Calculations on CuBa2TeO6 (C2/m) with r2SCAN+U yield a volume of 14.2 Å³ per atom. In the lab, CuBa2TeO6 (I4/m) shows a volume of 13.50 Å³/atom (diffraction).

Calculations on tiemannite (mercury(II) selenide) with OFR2 yield a bulk modulus of 51 GPa. Measurements on it find a bulk modulus of 53.8 GPa.

With HSE06, we obtain for α-selenious anhydride a formation energy of -0.62 eV per atom. When SeO2 (P42/mbc) is measured, the formation enthalpy is -225.4 kJ/mol, or -0.7787 eV/atom (tetragonal, 298.15 K).

With HSE06, we obtain for Cs2KMnF6 (Fm-3m) a formation energy of -2.90 eV per atom.